{"formula": "NaYSe2", "sg": "R-3m", "xc": "r2SCAN+rVV10", "cell volume per atom [Å³ per atom]": 25}
{"formula": "HoCCl", "sg": "C2/m", "xc": "r2SCAN+rVV10", "cell volume per atom [Å³ per atom]": 19}
{"formula": "Sc2Hf2N2S3", "sg": "R-3m", "xc": "r2SCAN meta-GGA", "magnetization M [μB per atom]": 0.0}
{"formula": "Zr₂BP", "sg": "No. 166", "xc": "r2SCAN meta-GGA", "magnetization M [μB per atom]": 0.0}
{"formula": "Sc₂BN", "sg": "No. 63", "xc": "r2SCAN meta-GGA", "formation enthalpy [eV per atom]": -1.4}
{"formula": "La₂GeBr₂", "sg": "No. 166", "xc": "r2SCAN+D4", "magnetization M [μB per atom]": 0.0}
{"formula": "CuLi₃S₂", "sg": "No. 72", "xc": "r2SCAN+rVV10", "ρ_calc [g cm⁻³]": 2.60, "formation energy with respect to competing phases [meV atom⁻¹]": 17, "atomization energy per atom [eV per atom]": 3.70}
{"formula": "BaCu2", "sg": "P6/mmm", "xc": "GGA-PBEsol", "electron-phonon-coupling-weighted log-average phonon energy [meV]": 10.3, "λ⟨ω²⟩ [meV²]": 32}
{"formula": "NaCrSnS4", "sg": "Pm", "xc": "r2SCAN meta-GGA", "ρ_calc [g cm⁻³]": 3.45, "formation energy with respect to competing phases [meV atom⁻¹]": -1, "atomization energy per atom [eV per atom]": 3.76}
{"formula": "LiAgTe2", "sg": "Pnma", "case": "no spin", "xc": "r2SCAN+rVV10", "ρ_calc [g cm⁻³]": 5.95, "atomization energy per atom [eV per atom]": 2.89}
{"formula": "TiOs₂Si", "sg": "No. 225", "xc": "r2SCAN meta-GGA", "formation enthalpy [eV per atom]": -0.7}
{"formula": "La₂NBr₃", "sg": "No. 72", "xc": "r2SCAN meta-GGA", "ρ_calc [g cm⁻³]": 5.30, "formation energy with respect to competing phases [meV atom⁻¹]": 22, "atomization energy per atom [eV per atom]": 4.99}
{"formula": "PbBaCl₄", "sg": "No. 141", "xc": "an optimally tuned hybrid (PBE-based)", "tuned amount of Fock exchange in the short range [%]": 41.3, "Wannier spread Ω of the orbital used for tuning [Å²]": 2.09}
{"formula": "MoSe₂", "sg": "No. 157", "xc": "r2SCAN+rVV10", "formation enthalpy [eV per atom]": -0.6, "experiment": "MoSe2 (P63/mmc): formation enthalpy -234.2 kJ/mol (powder, 298.15 K, fluorine-combustion calorimetry)"}
{"formula": "AlCu₂Pt₂", "sg": "No. 139", "xc": "r2SCAN meta-GGA", "magnetization M [μB per atom]": 0.0}
{"formula": "AgSrLi₈", "sg": "No. 166", "xc": "r2SCAN meta-GGA", "theoretical band gap E_g [eV]": 0.0}
{"formula": "ZnTlS₂", "sg": "No. 164", "xc": "r2SCAN+rVV10", "formation enthalpy [eV per atom]": -0.6}
{"formula": "Li₂SiAs₂", "sg": "No. 43", "xc": "r2SCAN meta-GGA", "cell volume per atom [Å³ per atom]": 19}
{"formula": "Zn₃CuNaTe₄", "sg": "No. 186", "xc": "HSE06+D3", "theoretical min. direct gap [eV]": 2.06, "ρ_calc [g cm⁻³]": 5.84}
{"formula": "Tl₂YCa", "sg": "No. 225", "xc": "anisotropic Eliashberg theory in PBEsol", "superconducting transition temperature from anisotropic Eliashberg theory [K]": 0.6}
{"formula": "La3GaO", "sg": "Pm-3m", "xc": "r2SCAN meta-GGA", "magnetization M [μB per atom]": 0.0}
{"formula": "wurtzite LiCl", "xc": "HSE06 hybrid DFT", "theoretical min. direct gap [eV]": 7.35, "experiment": "LiCl (rock-salt, Fm-3m): band gap 9.5 eV (approximate)"}
{"formula": "CsCl-type RhZr", "xc": "r2SCAN meta-GGA", "formation enthalpy [eV per atom]": -0.8}
{"formula": "V₂RhAlO₈", "sg": "No. 8", "xc": "r2SCAN meta-GGA", "remark": "without LO-TO splitting", "ω_max(Γ) [cm-1]": 974}